Computed values

| formula | space group | system | theory | remark | result | experiment |
|---|---|---|---|---|---|---|
| Hf2ZrS6 | R-3 | sheet, 1 layer | HSE06@PBE | - | electron affinity χ 4.78 eV | - |
| Ti3MoSi8 | C2, monoclinic | Hf replacing Ti (site 2 of 2), 1 in every 15 substituted | PBE | - | lattice parameter a 7.989 Å; b 13.60 Å; length of lattice vector c 3.544 Å; mean dopant-site bond length (CN = 10) 2.729 Å; volume change per atom 0.822 % | - |
| ZrSiS | P4/nmm | Se substituting for S, 1 in 8 | PBEsol | - | substitutional energy 0.59 eV | - |
| ordered CdTe0.25Se0.75 | P-43m, cubic | - | PBE | - | lattice parameter a 6.307 Å; density 5.389 g/cm3; average nearest-neighbor distance 2.717 Å; avg. distance from Te to its 4 NNs 2.821 Å | - |
| B2NP | P3m1, trigonal | (11-20) surface, 5.8 Å thick | PBE | - | specific surface energy -0.51 J/m2 | - |
| demicheleite-(I) (bismuth sulfide iodide) | - | neutral antisite Bi on the S sublattice, 24-atom cell, μ_i = μ_i(pure element) | MACE-MPA-0+D3(BJ) (machine-learned potential) | - | formation enthalpy 1.65 eV | - |
| ordered Zr0.5Ti0.5N | R-3m, rhombohedral | (11-20) surface, 9.4 Å thick | optB88-vdW | doubtful: it includes the strain energy of another functional's geometry | specific surface energy 2.88 J/m2 | - |
| HfSiC2 | P3m1, trigonal | (11-20) surface, 6.7 Å thick | LDA | - | specific surface energy 1.76 J/m2 | - |
| Ag2In3 | P-3m1, trigonal | (10-10) surface, 12.2 Å thick | PBEsol | - | average nearest-neighbor distance 2.816 Å; film thickness t from the outermost nuclear positions 10.89 Å; min. internuclear distance 2.757 Å | - |
| LiAgAu2I8 | P-1, triclinic | neutral I vacancy (next to 1 Au and 2 Li), supercell of 24 atoms | PBEsol+D3(BJ) | doubtful: the moment doesn't fit the electron count, so bands are partly filled on this k-mesh | net magnetic moment of the simulation cell (spin only) 0.680 μB; maximum local spin moment 0.111 μB | - |
| Ba2ZrTiO6 | Fm-3m | neutral Ba vacancy, 40-atom cell | HSE06 | doubtful: the moment doesn't fit the electron count, so bands are partly filled on this k-mesh | computed largest gap near E_F 3.833 eV; computed ε(lowest unoccupied) − ε(highest occupied) 0.000 eV; net magnetic moment of the simulation cell (spin only) 1 μB; maximum local spin moment 0.055 μB | undoped Ba2ZrTiO6 (alloy, Pm-3m): band gap = 3.3 eV (diffuse reflectance) |
| YbMg2Sb2 | P-3m1, trigonal | (0001) surface, 14.8 Å thick | r²SCAN+D3(BJ) | 4f levels left out | E_vac − E_VBM 3.93 eV | - |
| YScInN3 | Imm2, orthorhombic | - | PBE0 | - | computed min. direct gap 3.412 eV | - |
| FeCoSi4 | C2/m, monoclinic | (001) surface, 19.3 Å thick | PBEsol | doubtful | electronic DOS in a window of about ±0.2 eV centered on the Fermi energy 0.565 states/eV per atom | - |
| HfZrSeS3 | - | atomically thin sheet | PBE | - | E_vac − E_VBM 6.14 eV | - |
| NbZr3O8 | Pmm2, orthorhombic | - | PBE | - | lattice parameter a 3.609 Å; b 7.213 Å; length of lattice vector c 5.245 Å | - |
| ordered In0.5Ga0.5N | P3m1, trigonal | (11-20) surface, 8.4 Å thick | PBE+D4 | doubtful: it includes the strain energy of another functional's geometry | specific surface energy 1.60 J/m2 | - |
| iron ditelluride | - | slab model of the (010) surface, ca. 9 Å thick, outermost tellurium exchanged for selenium | PBE | - | work function φ 4.85 eV | - |
| Li4RhH4 | I4/m | neutral H vacancy, 36-atom cell | PBEsol | - | avg. 1NN radial relaxation around the defect (+ outward, − inward) 0.074 Å; maximum host-atom displacement Δr_max 0.120 Å | - |
| CrSiTe3 | R-3 | - | vdW-DF-cx | doubtful: the result may have an error that comes from the set-up or the analysis | hole eff. mass (directional harmonic avg.) 0.904 m0 | - |
| PtNiSi | P3m1 | (11-20) surface, 7.8 Å film | RPBE | - | electronic DOS in a window of about ±0.2 eV centered on the Fermi energy 0.567 states/eV per atom | - |
| CoNiB | Fmmm | (110) surface, 7.2 Å film | PBE | - | specific surface energy 2.46 J/m2 | - |
| TiTaMo2Si8 | C222 | - | r2SCAN | - | lattice parameter a 8.349 Å; b 8.539 Å; length of lattice vector c 4.667 Å | - |
| In | - | (001) film, about 9 Å thick, with Al for the outermost In | PBEsol | - | average nearest-neighbor distance 2.967 Å; thickness excluding van der Waals radii 5.381 Å; substituent–host nearest-neighbor distance in the film 2.967 Å | - |
| stannic oxide | P3_121, trigonal | - | PBEsol | - | volume 16.5 Å³/atom | SnO2 (P42/mnm): volume = 11.97 Å³/atom (diffraction) |
| dimanganese phosphide | P-62m, hexagonal | - | PBE | - | electronic DOS in a window of about ±0.4 eV centered on the Fermi energy 0.859 states/eV per atom; DOS spin polarization near E_F 27.40 %; maximum local spin moment 2.606 μB | ordered moment = 1.68 μB (hexagonal, for Mn, 4.2 K, Mn II site) |
| MoO3-II | P21/m | neutral Mo vacancy, 32-atom cell, O-rich | rVV10 | - | formation enthalpy 2.43 eV | - |
| ordered Sn0.5Ge0.5 | P3m1, trigonal | Pb replacing Ge (site 1 of 3), 1 in every 12 substituted | r²SCAN+rVV10 | - | electronic DOS in a window of about ±0.4 eV centered on the Fermi energy 0.129 states/eV per atom | - |
| TaNSe | P2_1/c, monoclinic | (010) surface, 8.6 Å thick | LDA | doubtful: the gap is so narrow that the bands may be crossed or inverted | computed min. direct gap 0.128 eV | - |
| In2GaAlO6 | P-6m2 | neutral Li interstitial, 30-atom cell | PBEsol | - | maximum host-atom displacement Δr_max 0.146 Å | - |
| TiTaO4 | P2_1/c, monoclinic | - | SevenNet-0 (machine-learned potential) | - | volume 11.5 Å³/atom | - |
| AlB2-type ZrB2 | P6/mmm | O substituting for B, 1 in 16 | r2SCAN | - | lattice parameter a 3.234 Å; length of lattice vector c 3.497 Å; mean dopant-site bond length (CN = 3) 2.034 Å; volume change per atom 1.879 % | - |